DFT results

When ZnPbHg2S2Te2 in P3m1 (1 + 1 superlattice) is calculated with DFT-r2SCAN, the volume is 31 Å^3/atom. When rock-salt SrSe in Fm-3m is calculated with r2SCAN+D3(BJ), the volume is 30 Å^3/atom. Experiment gives it a volume of 30.23 Å³/atom (diffraction).